First-principles data

The point defect Cu_Fe in Br4FeLi2 [No. 65] (sublattice concentration 1/4) was studied in r2SCAN meta-GGA, where its calculated widest gap near the Fermi level equals 0.743 eV and its calculated gap between filled and empty levels equals 0.053 eV. The point defect Ge_S in Ga2S2Te [No. 109] (sublattice concentration 1/16) was studied in r²SCAN+D3(BJ), where its calculated widest gap near the Fermi level equals 1.810 eV and its calculated gap between filled and empty levels equals 1.810 eV. Within r2SCAN meta-GGA, AgTlGeF6 [P312] is found to have a calculated widest gap near the Fermi level of 3.635 eV and a calculated gap between filled and empty levels of 3.635 eV. Within PBE0-1/3, a neutral Hf vacancy in HfZrO4 [I41md] (48-atom cell) (remark: doubtful) is found to have a calculated widest gap near the Fermi level of 3.936 eV. Within DD-PBE0, Se2TeZn3 [No. 119] is found to have a calculated widest gap near the Fermi level of 1.964 eV and a calculated gap between filled and empty levels of 1.964 eV. magnesium molybdate (MgMoO4) [No. 15] was studied in DSH, where its calculated widest gap near the Fermi level equals 5.889 eV and its calculated gap between filled and empty levels equals 5.889 eV. In the lab, MgMoO4 (C2/m) shows an optical gap of 4.97 eV (the energy at which the edge's Urbach tails converge, from 100 to 500 K, by optical absorption, on a single crystal). Within HSE06 hybrid DFT, Al2GaN6Sc3 [No. 164] is found to have a calculated widest gap near the Fermi level of 2.114 eV and a calculated gap between filled and empty levels of 2.114 eV. Within DFT (PBEsol), CrMoO7V [No. 2] is found to have a calculated widest gap near the Fermi level of 0.663 eV and a calculated gap between filled and empty levels of 0.663 eV. The point defect Ba_K (next to 4 F and 2 H) in FHK2 [No. 123] (sublattice concentration 1/16) was studied in r²SCAN+D3(BJ), where its calculated widest gap near the Fermi level equals 3.911 eV and its calculated gap between filled and empty levels equals 0.000 eV. Within HSE06 hybrid DFT, wolframite-type NiMoO4 [P2/c] (remark: not the ground state) is found to have a calculated widest gap near the Fermi level of 3.106 eV, a calculated gap between filled and empty levels of 3.106 eV and a largest spin moment on one atom of 1.746 μB. When it is measured, the band gap is 1.7 eV (polycrystal, 295 K, optical reflectance edge). When NiMoO4 (C2/m) is measured, the ordered moment is 1.62 μB (for Ni, 1.5 K, neutron powder diffraction). Within DD-RSH-CAM, Bi2Sb4Te9 [P3m1] is found to have a calculated widest gap near the Fermi level of 0.402 eV and a calculated gap between filled and empty levels of 0.402 eV. Within r²SCAN-L, CaO8SrU2 [No. 10] is found to have a calculated widest gap near the Fermi level of 2.119 eV and a calculated gap between filled and empty levels of 2.119 eV. A neutral Ar interstitial in RbKSr2I6 [R3] (30-atom cell) was studied in TASK, where its calculated widest gap near the Fermi level equals 6.491 eV and its calculated gap between filled and empty levels equals 6.491 eV. The point defect Au_Cd (site 5 of 5) in Cd5Se5TeZn [No. 25] (sublattice concentration 1/10) was studied in HSE06 hybrid DFT, where its calculated widest gap near the Fermi level equals 1.015 eV and its calculated gap between filled and empty levels equals 0.000 eV. The neutral point defect V_H in HKRb2Te [No. 123] (simulation box of 40 atoms) was studied in DD-RSH-CAM (remark: doubtful), where its calculated widest gap near the Fermi level equals 2.109 eV. Within r²SCANh+SOC, AlAs4Ga6Sb3 [No. 1] is found to have a calculated widest gap near the Fermi level of 1.068 eV and a calculated gap between filled and empty levels of 1.068 eV. CuMgP [No. 216] was studied in DFT (PBEsol), where its calculated widest gap near the Fermi level equals 0.778 eV and its calculated gap between filled and empty levels equals 0.778 eV. The point defect Cd_Na (6-fold site) in LaNa5O16W4 [No. 88] (sublattice concentration 1/10) was studied in HSE06 hybrid DFT, where its calculated widest gap near the Fermi level equals 4.186 eV, its calculated gap between filled and empty levels equals 1.134 eV, its net spin moment of the cell equals 1 μB and its largest spin moment on one atom equals 0.242 μB. arsenic triselenide (As2Se3) [No. 12] was studied in HSE06 hybrid DFT, where its calculated widest gap near the Fermi level equals 1.088 eV and its calculated gap between filled and empty levels equals 1.088 eV. As measured, As2Se3 (amorphous) has an optical gap of 1.76 eV (Tauc plot). Within HSE06 hybrid DFT, C2MgO6Sn [No. 148] is found to have a calculated widest gap near the Fermi level of 4.900 eV and a calculated gap between filled and empty levels of 4.900 eV. C2CaCoO6 [No. 148] was studied in PBEsol+U (remark: doubtful: the run may have ended in a false, metastable or unconverged electronic or spin state), where its calculated widest gap near the Fermi level equals 2.229 eV and its calculated gap between filled and empty levels equals 0.000 eV. A neutral S interstitial in BiSF [P63mc] (24-atom cell) was studied in AM05 (remark: doubtful: the cells may differ in a second way, such as a distortion that only some of them made, so their differences needn't come from the stated change), where its calculated widest gap near the Fermi level equals 1.293 eV and its calculated gap between filled and empty levels equals 1.293 eV. Within WC, C2CaMnO6 [No. 148] is found to have a calculated widest gap near the Fermi level of 2.381 eV and a calculated gap between filled and empty levels of 2.381 eV. The neutral point defect S_Se in ordered CdS0.5Se0.5 [No. 59] (simulation box of 32 atoms) was studied in r²SCAN0, where its calculated widest gap near the Fermi level equals 1.645 eV and its calculated gap between filled and empty levels equals 1.645 eV. Within DD-PBE0, Ag incorporated on the Be sublattice in zinc-blende BeSe [No. 216] (1 in every 27 substituted) is found to have a calculated widest gap near the Fermi level of 2.552 eV and a largest spin moment on one atom of 0.147 μB. In the lab, undoped BeSe (F-43m) shows a band gap of 4.2 eV. cadmium hexafluorozirconate (CdZrF6) [No. 225] was studied in HSE06 hybrid DFT, where its calculated widest gap near the Fermi level equals 8.200 eV and its calculated gap between filled and empty levels equals 8.200 eV. Within r²SCAN+D3(BJ), the point defect Bi_Sn in Ba2CaSe4Sn [No. 10] (sublattice concentration 1/4) is found to have a calculated widest gap near the Fermi level of 1.191 eV and a calculated gap between filled and empty levels of 0.316 eV. Within LAK, Al3As5Ga3P [No. 6] is found to have a calculated widest gap near the Fermi level of 2.023 eV and a calculated gap between filled and empty levels of 2.023 eV. The point defect Cd_Te (6-fold site) in O9Te4 [No. 148] (sublattice concentration 1/8) was studied in r²SCAN+D3(BJ) (remark: doubtful: a missing or small moment may come from starting with too little spin, or none), where its calculated widest gap near the Fermi level equals 2.423 eV and its calculated gap between filled and empty levels equals 0.000 eV. Within r2SCAN meta-GGA, the point defect Co_Nb in Mg3Nb6O11 [No. 164] (sublattice concentration 1/12) is found to have a calculated widest gap near the Fermi level of 0.332 eV and a calculated gap between filled and empty levels of 0.332 eV. Within mBEEF, the point defect Sb_In in chalcopyrite silver indium telluride (sublattice concentration 1/10) is found to have a calculated widest gap near the Fermi level of 0.557 eV and a calculated gap between filled and empty levels of 0.557 eV. Measurements on undoped AgInTe2 (I-42d) find a band gap of 0.95 eV (photoconductivity). The neutral point defect V_F (next to 1 Ca, 8 F, 2 La and 1 Na) in CaF6LaNa [No. 143] (simulation box of 27 atoms) was studied in HSE06 hybrid DFT, where its calculated widest gap near the Fermi level equals 6.466 eV, its calculated gap between filled and empty levels equals 1.682 eV, its net spin moment of the cell equals 1 μB and its largest spin moment on one atom equals 0.066 μB.